DFT results

LDA gives h-BN a volume of 9 Å³ per atom. Experimentally, BN (P63/mmc) has a volume of 9.04 Å³/atom (diffraction).